DFT results

Q: What does DFT (r2SCAN) give for Au8Cr (space group I4/mmm, tetragonal)?
A: The unit-cell edge length a is 8.758 angstrom, the c is 4.071 angstrom, the density ρ is 17.32 g/cm³, the average distance from each atom to its closest neighbor is 2.873 angstrom and the minimum distance between any two atoms is 2.861 angstrom.

Q: What does DFT (r2SCAN) give for Cd replacing Zn (site 1 of 2) in Zn2Rh4TiMg (space group P4/mmm, tetragonal) (1 out of 8)?
A: The unit-cell edge length a is 4.295 angstrom, the c is 6.092 angstrom, the average distance from the dopant site to its 8 nearest neighbors is 2.681 angstrom and the relative change in volume per atom is 1.363 %.

Q: What does DFT-PBEsol give for Bi2Se3O10 (space group C2/c)?
A: The unit-cell edge length a is 15.90 angstrom, the b is 7.540 angstrom, the c is 7.994 angstrom and the angle between the a and c axes of the conventional cell is 112.3 deg.
In the lab, it shows b = 7.438 Å (single crystal, 173 K, single-crystal X-ray diffraction, on the paper's own axes).

Task: estimate the DFT (r2SCAN) result for Sn replacing Sb (site 6 of 8) in GaIn3Sb4 (space group Cm, monoclinic) (1 out of 24).
Answer: unit-cell edge length a 7.900 angstrom, b 4.569 angstrom, c 29.95 angstrom, average distance from the dopant site to its 4 nearest neighbors 2.736 angstrom and relative change in volume per atom -0.137 %